With phonons alone in PBEsol, at 300 K, we obtain for BiSc2O2 (I4/mmm) an electron mean free path at 300 K of 6.7 nm.
With AMSET without the carriers' screening of phonons (r²SCAN's bands fitted to HSE06's, with spin-orbit coupling), we obtain for Cs2Te3 (Cmc2_1) an electron mobility at 600 K (AMSET) of 22 cm²/(V s), a maximum n-type power factor at 600 K (AMSET) of 7.0 μW/(cm K²), a thermoelectric power from AMSET for 10¹⁹ electrons/cm³ at 600 K of -340 μV/K, a ZT at optimal n-type doping (T = 600 K, assumed κ_L) of 0.33, an electron mobility μ_e at 600 K along the second-highest-mobility axis (AMSET) of 22 cm²/(V s) and an intrinsic electron–polar-phonon scattering rate at 600 K of 172.5 per ps.
Calculations on PrNi2As2 (P4/nmm) with DFT-r2SCAN yield an intermediate principal plasma energy normalized to the largest of 1, a flat-surface solar absorptance of 45 %, a luminous transmittance in daylight (10 nm film) of 26 %, a localized surface plasmon resonance quality factor −ε_1/ε_2 at 633 nm of 0.00, a reflectance R at λ = 633 nm of 48 % and a reflectivity difference ΔR between polarisations at λ = 633 nm of 10 points.
With Boltzmann equation in r²SCAN, we obtain for HgCd2O3 (C2/m) (temperature: 300) an orientationally averaged κ_lat at 300 K from r2SCAN of 5.59 W/(m·K), a minimum over directions of the lattice thermal conductivity κ_l at 300 K from r2SCAN Boltzmann transport of 4.35 W/(m·K), a highest-to-lowest directional ratio of lattice thermal conductivity κ_l at 300 K obtained by solving the BTE with r2SCAN force constants of 1.67, a r2SCAN average phonon linewidth-to-frequency ratio at 300 K of 4.2 % and a fractional contribution of intermode tunnelling to κ_ph at T = 300 K from the phonon Boltzmann equation in r2SCAN of 4.79 %.
In the lab, SrB4O7 (Pmn21) shows an optical gap of 10.33 eV (orthorhombic Pmn21, optical absorption edge). Calculations on SrB4O7 (Pmn2_1) with DFT-HSE06 yield a calculated E_g (direct) of 9.66 eV and a calculated E_g^SOC of 9.30 eV.
With harmonic phonons in HSE06 (as a correction to r²SCAN's), we obtain for half-Heusler LiZnAs a HSE06 mean phonon frequency ⟨ω⟩ of 205 cm-1, a HSE06 zero-point energy of 38.2 meV/atom, a wavenumber of the softest cell-doubling phonon with the HSE06 hybrid functional (negative when imaginary) of 72 cm-1, a phonon ω_max (HSE06) of 373 cm-1 and a HSE06-calculated single-axis √⟨u²⟩ of Zn at T = 0 K of 0.04719 Å.
Calculations on Ag2BeSiTe4 (I-42m) with r²SCANh yield a calculated E_g (direct) of 1.02 eV, a calculated E_g^SOC of 0.72 eV, a mass density of 5.63 g/cm³ and a signed distance to the hull of all other phases (positive above) of 62 meV/atom.
With DFT-r2SCAN, we obtain for cubic TaC an RMS Fermi velocity v_F,rms of 10.10 10⁵ m/s.
With anisotropic Eliashberg theory in r²SCAN, we obtain for Zr5Si3N (P6_3/mcm) an anisotropic Eliashberg T_c (r2SCAN, with any spin-orbit correction) of 0.6 K.
Calculations on YNi5B2 (Immm) with r²SCAN, with independent particles yield a film k at 365 nm of 2.71 and a thin-film refractive index (n) at λ = 365 nm of 1.83.
Calculations on the (11-20) surface plane of HfPtAl (P-62m) with DFT-r2SCAN yield a surface energy γ of 2.00 J/m^2.
Calculations on Y2ZrN3 (Immm) with DFT-r2SCAN yield a net magnetic moment μ of 0.00 μB/atom.
With r²SCAN+rVV10, we obtain for Cu2MgSiS4 (I-42m) a bulk modulus K of 84 GPa.
With DFT-HSE06, we obtain for NaMgBO3 (C2/c) a calculated E_g (direct) of 5.77 eV.
With Meep, on r²SCAN with the gap of HSE06, we obtain for TlSr2BiO6 (C2/m) a wire grid polariser extinction ratio (ER) at 248 nm of 10.7 dB and a transmittance of the wire-grid polarizer at 248 nm of 65 %.
Calculations on Ti3Au (Cmcm) with r²SCAN, for the best-conducting or the mean polarisation (remark: above a zero of ε1 at 0.59 eV that is too damped to count) yield an E_pl of the lowest plasmon mode (best-conducting or average polarization) of 13.63 eV.
Calculations on ordered Bi2Te2.5S0.5 (R-3m) with r²SCAN+rVV10 yield a mass density of 7.48 g/cm³, a signed distance to the hull of all other phases (positive above) of 1 meV/atom and a cohesive energy per atom of 2.88 eV/atom.
With PET-MAD, anharmonic (SCPH), on a structure that the potential relaxed and DFT didn't, we obtain for YAl3B4O12 (R32) (temperature: 300) an anharmonicity score at 300 K for classical nuclei from SCPH with an ML potential of 0.16.
Calculations on the (10-14) surface plane of CdInAsS (R3m) with DFT-r2SCAN yield a surface energy γ of 0.68 J/m^2.
With HSEsol, we obtain for ZrSnO4 (Cmmm) a net magnetic moment μ of 0.00 μB/atom.
Calculations on the (1-10) surface plane of Li3ZnNb4O12 (P1) with DFT-r2SCAN yield a surface energy γ of 1.01 J/m^2.
With DFT-r2SCAN, we obtain for Li2MnSnO4 (Pc) a largest atom-resolved magnetic moment of 3.96 μ_B, a J_s of 0.00 T and an energy of the lowest non-ferromagnetic order relative to the ferromagnetic state of -3 meV per magnetic atom.
With DFT-r2SCAN, we obtain for HfSiO4 (I41/amd) a highest AO figure of merit for longitudinal acoustic waves of 0.48 10⁻¹⁵ s³/kg, a largest Brillouin scattering figure of merit n⁷p²/ρv of 41.4 10⁻⁹ m² s/kg, a pressure derivative of the average refractive index (dn/dP) of -0.24 10⁻³ per GPa and a largest stress-optical coefficient of 7.15 per TPa.
With AMSET without the carriers' screening of phonons (r²SCAN's bands fitted to HSE06's, with spin-orbit coupling), we obtain for CsGaS2-mC16 (C2/c) an electron mobility at 600 K (AMSET) of 12 cm²/(V s), a maximum n-type power factor at 600 K (AMSET) of 3.2 μW/(cm K²), a thermoelectric power from AMSET for 10¹⁹ electrons/cm³ at 600 K of -295 μV/K, a ZT at optimal n-type doping (T = 600 K, assumed κ_L) of 0.15, an electron mobility μ_e at 600 K along the second-highest-mobility axis (AMSET) of 12 cm²/(V s) and an intrinsic electron–polar-phonon scattering rate at 600 K of 386.6 per ps.